Calculated properties

formula  symmetry  case  theory  remark  result  experiment
NaZnAs  P4/nmm, tetragonal  constrained to the NaZnSb lattice  PET-OMAD-S (machine-learned potential)  without LO-TO splitting  highest Γ-point phonon frequency 195 1/cm  -
Pb6S3SeTe2  C2/m  +1% biaxial strain in the (100) plane  PET-OMAD-S (machine-learned potential)  -  cell volume per atom 29.0 Å³ per atom  -
Co2Pd  I4/mcm, tetragonal  -  PBEsol  -  cell volume per atom 13.2 Å³ per atom  -
LiMn4O8  R-3m, rhombohedral  -  PBEsol  -  cell volume per atom 10.6 Å³ per atom  LiMn4O8 (P213): volume 10.42 Å³/atom (293 K, diffraction)
Be3ZnO3Se  Pm, monoclinic  -  HSE06@PBE  -  theoretical E_gap 1.30 eV  -
In3GaSe3S  P3m1  +0.8% biaxial strain in the (0001) plane  PBE+D3(BJ)  -  unit-cell parameter a 3.958 angstrom; c-axis lattice parameter 16.21 angstrom; crystallographic density Dx 5.159 g cm⁻³; average nearest-neighbor distance 2.594 angstrom; minimum first-shell distance around S 2.552 angstrom; longest S–neighbour distance in the first coordination sphere 2.552 angstrom  -
Mo2S3Se  P21/m  +1.5% uniaxial strain along [010]  GFN1-xTB (tight binding)  doubtful: it relaxed to a cell whose proportions differ from the given one's by over 8%  hole effective mass mh* harmonically averaged over directions 1.071 m0; E(ε) − E(0) 1.615 meV atom⁻¹; uniaxial stress σ (positive in tension) 1.841 GPa  -
SiO2  C2, monoclinic  -3% uniaxial deformation along [010]  PBEsol  doubtful  hole effective mass mh* harmonically averaged over directions 4.534 m0  -